DFT (PBE) gives SnGeO₄ (space group P2₁/c, no. 14) (-0.75% biaxial strain in the (100) plane) a longest center-to-vertex distance in the Ge coordination polyhedron of 1.971 Å and a strain perpendicular to the (100) plane of 0.529 %. DFT (LDA) predicts that a freestanding sheet of In₆Se₅S has a VBM depth below vacuum of 6.29 eV. DFT (PBE) predicts that GeSiO₄ (space group P2₁/c, no. 14) (+1% uniaxial strain along [001]) has a computed direct band gap of 2.607 eV. GW (G0W0@PBE) predicts that cristobalite-type BPO₄ (space group I4̄, no. 82) has a computed energy gap of 10.32 eV. EAM (force field) gives Fe₂CoAl (space group P4/mmm, no. 123) (+1.5% shear strain between [110] and [001]) (remark: doubtful: it relaxed to a cell whose proportions differ from the given one's by over 8%) a strain energy of 0.793 meV per atom and a shear stress σs of 1.357 GPa. DFT (PBEsol) predicts that SrCaTi2O6 (space group P4/mmm) has a volume of 11.6 Å^3/atom. RPBE predicts that Co₂Ni₂VSi₃ (space group Pm, no. 6) has a volume of 12.0 Å^3/atom. PBEsol+D3 gives Zn₂SeTe (space group P3m1, no. 156) (+2% biaxial strain in the (0001) plane) a min. optical phonon freq. at Γ (imag. as negative) of 38.91 cm-1. PW91 predicts that ZrPtGe (space group F4̄3m, no. 216) (remark: without LO-TO splitting) has an ω_max(Γ) of 201 cm-1. DFT (PBE) predicts that HfTi₂TaN₄ (space group P2/m, no. 10) has a formation energy per atom of -1.48 eV per atom. DFT (LDA) gives Li₂AsCl (space group P6̄m2, no. 187) an average DOS within approximately ±0.2 eV of the Fermi level of 0.094 states/eV per atom. DFT (PBEsol) gives HfTaCN (space group P3m1, no. 156) a density of 13.88 g/cc, a mean nearest-neighbour distance of 2.252 Å, a lattice parameter a of 3.047 Å, a c lattice constant of 5.737 Å and a mean Ta-site bond distance (CN = 6) of 2.241 Å. LAK gives Sr₂Zr₂O₃S₃ (space group Pmmm, no. 47) a computed energy gap of 1.49 eV. DFT (PBE) gives CdZn₃S₃Se (space group Cm, no. 8) (+1.6% biaxial strain in the (001) plane) (remark: without LO-TO splitting) an ω_max(Γ) of 299 cm-1. DFT (PBE) predicts that CoFe (space group R3̄m, no. 166) has a net magnetic moment μ of 1.95 μ_B/atom. Measurements on CoFe (Pm-3m) find a saturation moment per atom of 2.5 μB (0 K). DFT (r2SCAN) predicts that MgZn₃O₄ (space group I4̄2m, no. 121) has a volume of 11.8 Å^3/atom. DFT (LDA) predicts that Al2TeSe (space group R3m) (on the lattice of Ga2TeSe) (remark: without LO-TO splitting) has an ω_max(Γ) of 448 cm-1. LDA (VWN) gives face-centered cubic Cu an average DOS within approximately ±0.2 eV of the Fermi level of 0.306 states/eV per atom and an average Fermi velocity of 10.84 10⁵ m/s. SevenNet-0 (machine-learned potential) gives hcp Pt (space group P6₃/mmc, no. 194) a volume of 15.7 Å^3/atom. As measured, Pt (Fm-3m) has a volume of 15.08 Å³/atom (diffraction). DFT (PBE) predicts that Al₂In₂BiAs₂Sb (space group Pmm2, no. 25) has a density of 5.223 g/cc, a mean nearest-neighbour distance of 2.632 Å, a lattice parameter a of 4.433 Å, a b lattice parameter of 8.744 Å, a c lattice constant of 6.267 Å and a mean Bi-site bond distance (CN = 4) of 2.811 Å. DFT (r2SCAN) gives NaCuO₂ (space group Cmc2₁, no. 36) a volume of 11.8 Å^3/atom. As measured, NaCuO2 (C2/m) has a volume of 11.44 Å³/atom (diffraction). MACE-MPA-0 (machine-learned potential) predicts that naquite (FeSi) has a longitudinal wave speed cL in a polycrystal of 7.398 km s⁻¹, a vt (polycrystal) of 4.425 km s⁻¹ and an elastic Debye temperature θD of 660.7 K. Experiment gives it a Debye temperature of 690 K (from elastic constants, ultrasonic elastic constants). DFT (r2SCAN) predicts that CuAuO2 (space group R-3m) has an average DOS within approximately ±0.2 eV of the Fermi level of 0.461 states/eV per atom and an average Fermi velocity of 3.460 10⁵ m/s. DFT (PBEsol) gives RuCo3Si4 (space group R3) a volume of 11.2 Å^3/atom.